DFT results

Crystal & Space group & Case & lab value & Functional & Atomic volume [A^3/atom] \\
\hline
NbPtAl & P63/mmc & - & - & r2SCAN meta-GGA & 15.8 \\
NiPd$_{2}$Si$_{3}$ & #14 & - & - & r2SCAN meta-GGA & 13.8 \\
CsAu$_{3}$Ga$_{4}$ & #123 & - & - & r2SCAN+rVV10 & 23.6 \\
Cu$_{2}$Se & #164 & - & Cu2Se (F-43m): volume = 16.60 Å³/atom (diffraction) & DFT (PBEsol) & 16.2 \\
Ba6La6RhPd24Zn8 & Pm-3m & - & - & r2SCAN meta-GGA & 21.0 \\
Hf$_{12}$Re$_{5}$Os$_{4}$Au$_{5}$ & #12 & - & - & r2SCAN meta-GGA & 18.2 \\
Cu$_{3}$S$_{2}$ & #113 & - & - & r2SCAN meta-GGA & 15.3 \\
Ba$_{6}$Ge$_{5}$N$_{2}$ & #59 & - & - & r2SCAN meta-GGA & 29.5 \\
ThHfO$_{4}$ & #88 & - & - & r2SCAN meta-GGA & 13.4 \\
Ti$_{3}$W$_{2}$Pt$_{2}$C$_{4}$ & #166 & - & - & r2SCAN meta-GGA & 11.7 \\
Hf3PbC2 & P63/mmc & - & - & r2SCAN meta-GGA & 16.1 \\
Lu$_{2}$Co$_{3}$O$_{7}$ & #58 & - & - & r2SCAN meta-GGA & 11.6 \\
Ag3Bi4O12 & R-3 & - & - & r2SCAN meta-GGA & 14.3 \\
hexagonal NbB$_{2}$ & - & treated as non-magnetic & - & r2SCAN meta-GGA & 9.2 \\
(NO$_{2}$)$_{8}$Cu(PF$_{6}$)$_{7}$F$_{6}$ & #65 & - & - & HSE06+D3 & 12.5 \\
Y2O3 & R-3c & - & Y2O3 (Ia-3): volume = 14.89 Å³/atom (diffraction) & HSE06 hybrid DFT & 14.5 \\
TiFe4Si3 & Im-3m & - & - & r2SCAN meta-GGA & 10.7 \\
Sc$_{2}$TiO$_{5}$ & #62 & - & - & HSE06 hybrid DFT & 11.1 \\
Na2Ba2Te3 & I213 & - & - & r2SCAN+rVV10 & 37.0 \\
Sm$_{3}$ReO$_{8}$ & #14 & - & volume = 12.89 Å³/atom (diffraction) & r2SCAN meta-GGA & 12.8 \\
SnGe20Si11 & I-42m & - & - & r2SCAN meta-GGA & 22.1 \\
HfSiAs & #62 & - & - & r2SCAN meta-GGA & 17.7 \\
Cs2Cu2SnSe2S2 & C2/c & - & - & r2SCAN+rVV10 & 29.9 \\
Pd3Au3Zn2Ga2Al2 & P-3m1 & - & - & revTPSS & 14.8 \\
hexagonal VB$_{2}$ & - & - & volume = 7.82 Å³/atom (diffraction) & r2SCAN meta-GGA & 7.8 \\
BaTa$_{2}$Se$_{4}$ & #57 & - & - & r2SCAN meta-GGA & 25.1 \\
Y7As3Se6 & R-3 & - & - & r2SCAN meta-GGA & 27.4 \\
Pd$_{3}$Ge & #62 & - & - & r2SCAN meta-GGA & 15.2 \\
Ta$_{6}$B$_{4}$C$_{5}$ & #12 & - & - & r2SCAN meta-GGA & 10.1 \\
LiTa7O12 & P-31m & - & - & r2SCAN meta-GGA & 11.5 \\
Al$_{4}$PS$_{3}$Cl$_{3}$ & #166 & - & - & r2SCAN+rVV10 & 27.9 \\
ZnAl$_{6}$GeP$_{8}$ & #31 & - & - & r2SCAN meta-GGA & 20.4 \\